Simulation summary

- tetragonal Mn3Co in I4/mmm: r2SCAN (remark: doubtful) average DOS within approximately ±0.2 eV of the Fermi level 0.807 states/eV per atom, spin polarization around the Fermi energy -9.01 %, maximum local spin moment 2.851 μB
- Hf3Co2Au3 in P-62m, (10-10) surface, 6.0 Å film: vdW-DF-C09 WF 3.67 eV
- orthorhombic TlSbO4 in Cmmm, (100)-oriented surface, film 10.3 angstroms in thickness: HSE06 (remark: doubtful: it includes the strain energy of another functional's geometry) surface energy γ 1.96 J/m²
- Hf6ZnSn2, (10-10) thin film, roughly 13 angstroms thick, using the ordered phase's crystallographic axes: HSE06 calculated bandgap 0.00 eV
- tetragonal V3W5 in P4/mmm, (110)-oriented surface, film 8.7 angstroms in thickness: PBEsol WF 4.85 eV
- orthorhombic TaTi3Ru4Ni4Pt4 in Immm: MACE-MPA-0 (machine-learned potential) enthalpy of formation -0.55 eV/atom
- cubic LiTaRuSi in F-43m, (110)-oriented surface, film 6.4 angstroms in thickness: vdW-DF-cx WF 3.41 eV
- rhombohedral Cd4ZnS4Se in R3m, (11-20)-oriented surface, film 8.2 angstroms in thickness: r2SCAN+D4 electron affinity χ 4.08 eV
- tetragonal Cu2HgSiS4 in I-42m: r2SCAN electron effective mass 0.18 m_e
- trigonal La6TiNbBi10 in P-31m: PET-OMat-S (machine-learned potential) enthalpy of formation -0.73 eV/atom
- CoSb2O6 in P-31m: PBEsol (remark: not the ground state) C44 52.21 GPa, maximum local spin moment 2.612 μB, νH 0.323, isotropic aggregate VP 5.902 km/s, transverse elastic wave velocity in the polycrystal 3.020 km/s, Debye temperature from elastic constants 446.8 K; vs experiment: CoSb2O6 (P42/mnm): ordered moment = 3.3 μB (for Co, give or take 0.2, extrapolated to 0 K, by neutron diffraction)
- tetragonal ZrNbPd12Sb2 in I4/mmm: r2SCAN+SOC (remark: doubtful: it includes the strain energy of another functional's geometry) mixing enthalpy with respect to P4/mmm ZrPd6Sb and P4/mmm NbPd6Sb -1.335 meV per atom
- tetragonal BaAl2S4 in I422: MACE-MPA-0 (machine-learned potential) frequency of the lowest Γ-point optical mode (negative values denote imaginary frequencies) 41.78 cm^-1
- ZnSn2Bi in R3m: PET-MAD-S 1.6 (machine-learned potential) frequency of the lowest Γ-point optical mode (negative values denote imaginary frequencies) 61.12 cm^-1
- tetragonal NaPrTiO4 in P4/nmm, (100)-oriented surface, film 9.3 angstroms in thickness: PBEsol avg. NN distance rNN 2.015 Å, film thickness t from the outermost nuclear positions 7.968 Å, closest atom–atom distance 1.721 Å
- rhombohedral Au4AgZn2Al in R-3m: HSE06 average DOS within approximately ±0.4 eV of the Fermi level 0.226 states/eV per atom
- monoclinic Ni5O8 in C2/m, (100)-oriented surface, film 4.5 angstroms in thickness: HSE06 (remark: not the ground state) surface energy γ 0.64 J/m²
- orthorhombic ordered Si0.5Sn0.5 in Fmmm, neutral Sn on the Si site, 48-atom supercell: r2SCAN average outward relaxation of the first-neighbor shell around the defect 0.176 Å, maximum atomic displacement in the host lattice 0.201 Å
- In5GaS8 in I-4: r2SCAN+SOC average DOS within approximately ±0.4 eV of the Fermi level 0.243 states/eV per atom
- tetragonal Al2BP2As in I-4m2: HSE06 electron effective mass 0.34 m_e
- tetragonal Ag2InGaTe4 in I-42m: HSE06 calculated bandgap 0.61 eV; vs experiment: AgGa0.5In0.5Te2 (alloy, I-42d): band gap = 1.12 eV (film, 295 K, optical absorption edge)
- tetragonal Yb2PdPt5 in I4/mmm: OFR2 average DOS within approximately ±0.4 eV of the Fermi level 0.786 states/eV per atom, mixing enthalpy with respect to Pm-3m YbPt3 and Pm-3m YbPd3 -4.647 meV per atom
- tetragonal U2Ni2Sn in P4/mbm, (100)-oriented surface, film 13.3 angstroms in thickness: MACE-MPA-0 (machine-learned potential) surface energy γ 1.62 J/m²
- Ti3RhCo8 in P2/m: PET-OMat-S (machine-learned potential) volume 11.8 Å^3/atom